DFT results

| formula | space group | case | method | result | experiment |
|---|---|---|---|---|---|
| zirconium nitride (ZrN) | No. 166 | - | r2SCAN | formation energy per atom -1.9 eV per atom | ZrN (Fm-3m): formation enthalpy = -372 kJ/mol (298 K) |
| FeMn$_2$LiO$_6$ | No. 12 | - | r²SCAN+U | elastic shear modulus 44 GPa; E 110 GPa | - |
| orthorhombic ordered Ba0.5Ca0.5Ga2O4 | Imm2 | - | HSE06 | calculated direct band gap 4.89 eV | - |
| Hg$_6$Zr$_6$C$_5$ | No. 164 | - | r2SCAN | mean atomic volume 18 A^3/atom | - |
| magnesium aluminate (MgAl$_2$O$_4$) | No. 160 | - | HSE06 | calculated band-gap energy 7.0 eV | - |
| Al$_{32}$AsP$_{31}$ | No. 6 | - | an optimally tuned hybrid (PBE-based, with a spin-orbit correction) | offset of the lowest direct gap above the band gap, calculated with the optimally tuned hybrid 0.12 eV | - |
| In7AsP6 | R3 | (14-50) surface | r²SCAN+rVV10 | surface energy per unit area 0.8 J/m2 | - |
| CsHf2Te3Se | P21/m | - | r²SCAN+rVV10, harmonic | lowest zone-center optical phonon frequency from r2SCAN (imaginary modes shown as negative) -15 cm-1; highest q = 0 phonon frequency from the analytic part of the r2SCAN dynamical matrix 203 cm-1; min. cell-doubling phonon freq. (r2SCAN, imaginary as negative) -14 cm-1; maximum phonon frequency (r2SCAN) 208 cm-1 | - |
| MoZnN$_2$ (0001) surface | No. 194 | - | r2SCAN | surface energy per unit area 1.7 J/m2 | - |
| Ta$_3$BiO$_9$ | No. 62 | - | HSE06 | calculated band-gap energy 4.1 eV | - |
| BaNiO3 | R32 | - | r²SCAN+U | net magnetic moment μ 0.0 Bohr magnetons per atom | - |
| Sr$_8$LiNaSi$_2$S$_8$ | No. 5 | - | r²SCANh | net magnetic moment μ 0.0 Bohr magnetons per atom | - |
| alpha-cobalt metavanadate | No. 12 | ion: O, by: vacancy, directions: 1 | r²SCAN+U (on a learned potential's structures, which DFT didn't relax again where its forces were small, with any size correction from that potential's own relaxations) | activation energy for oxygen migration by the vacancy mechanism along the most favourable path 1.38 eV | - |
| MgPd3TlSb | P3m1 | - | a learned potential | energy of the lowest competing structure found in a search relative to this crystal (both relaxed with a machine-learning potential, not DFT) -12 meV per atom | - |
| Co3Mn4O14 | C2 | - | r²SCAN+U+rVV10 | formation energy per atom -1.3 eV per atom | - |
| Sc3Ni7B2 | P63/mmc | (10-11) surface, no spin | r2SCAN | surface energy per unit area 2.3 J/m2 | - |